Simulation summary

AgGeSiP3 (P1) by DFT-HSE06 (remark: doubtful) -> calculated band gap 0.41 eV
silver indium iodide (AgInI4) (I-4) by r2SCAN+rVV10 -> calculated band gap 2.53 eV
Ge2C3 (I-4m2) by TM -> calculated band gap 0.91 eV
Na2La2SSe3 (P3m1) by DD-r2SCANH -> calculated band gap 3.40 eV
TaVTi4Ga2 intermetallic (I4/mmm), (001)-plane biaxial strain: +2% by DFT-r2SCAN -> calculated band gap 0.00 eV
AlInP2 (Pmn21) by PBEsol+SOC -> calculated band gap 1.43 eV [experimental value: In0.5Al0.5P (zincblende random alloy, F-43m): smallest direct gap 2.6 eV (film, low-temperature optical absorption)]
SrZrAu2 intermetallic (P4/mmm) by AM05 -> calculated band gap 0.00 eV
copper tin telluride (Cu2SnTe3) (Imm2), +1.6% (001) biaxial strain, out-of-plane dimension fixed by LAK -> calculated band gap 0.00 eV
gallium niobium oxide (GaNbO4) (I-4) by DFT-PBEsol -> calculated band gap 5.12 eV
BeCdGeS3O (P1), +2% biaxial strain in the (010) plane by DD-RSH-CAM -> calculated band gap 3.49 eV
B3Al3P2Sb4 (P3m1) by DFT-HSE06 -> calculated band gap 0.00 eV
MgCu4Sn (F-43m), +2% biaxial strain in the (001) plane by r2SCAN+rVV10 -> calculated band gap 0.00 eV